Computed values

Compound & Symmetry & Case & Theory & Remark & Result & experimental value \\
\hline
Mn₄NbSc & P4/mmm & - & PET-OMat-S (machine-learned potential) & - & K0 155 GPa & - \\
Al₄Ni₂Mn & R3̄m & - & HISS & - & magnetic moment per atom 0.53 μB per atom & - \\
MnSn2O2Cl2 & C2/m & spins up-up-down & rev-vdW-DF2 & - & max. atomic spin moment ms 4.362 Bohr magnetons; energy relative to the solution from a ferromagnetic initial guess -19.84 meV per Mn atom & - \\
Au₂Nb & P6/mmm & under biaxial strain of -4.5% in the (112̄0) plane, other dimensions fixed & HSE06 hybrid DFT & - & calculated band gap 0.00 eV & - \\
VBr₂I & Ama2 & FM configuration & HSE06+D3(BJ) & - & max. atomic spin moment ms 1.949 Bohr magnetons & - \\
AuNaTe & P6₃/mmc & - & DFT-LDA & - & K0 43 GPa & - \\
Cs2PdHg2Cl8 & C2/m & - & DD-r2SCANH & - & calculated Eg (direct) 4.904 eV & - \\
BiTi₂Ta₂Sb & I4mm & - & RPA@r2SCAN & - & E_f -0.03 eV atom⁻¹ & - \\
GaIn₂KI₄ & P2/m & - & r2SCAN meta-GGA & - & lowest optical phonon frequency at Γ (imaginary shown as negative) -32.57 cm^-1 & - \\
Ga₃InNAs₃ & P3m1 & - & DFT (PBEsol) & - & D(E) averaged from about 0.2 eV below to about 0.2 eV above EF 0.113 states/eV per atom & - \\
InGaCdO4 & R3m & - & r2SCAN-L & doubtful: it includes the strain energy of another functional's geometry & E_f -1.68 eV atom⁻¹ & - \\
Ba3MnO4 & R-3c & - & r2SCAN meta-GGA & - & max. atomic spin moment ms 2.796 Bohr magnetons & - \\
Ga3Al2P2Sb3 & I-4m2 & - & HSE06 hybrid DFT & - & calculated Eg (direct) 0.963 eV & - \\
wurtzite mercury(II) telluride & - & same cell size and shape as CdTe & PET-OMat-S+D3(BJ) (machine-learned potential) & - & elastic stiffness c44 10.48 GPa; Poisson's ratio from the Hill-averaged bulk and shear moduli 0.370; vL (polycrystal) 2.772 km/s; polycrystalline shear wave velocity 1.258 km/s; ΘD (elastic) 129.4 K & unstrained HgTe (F-43m): Poisson's ratio 0.344 (isotropic average of measured elastic constants), longitudinal speed of sound 2.76 km/s (298 K), Debye temperature 147.5 K (calorimetric, limit T to 0 K) \\
Hf2OsSi2 & C2/m & - & SOGGA & - & D(E) averaged from about 0.2 eV below to about 0.2 eV above EF 0.382 states/eV per atom & - \\
ReNb₂S₄Se₂ & P3m1 & - & r2SCAN+D3(BJ) & - & D(E) averaged from about 0.2 eV below to about 0.2 eV above EF 0.770 states/eV per atom; max. atomic spin moment ms 0.624 Bohr magnetons & - \\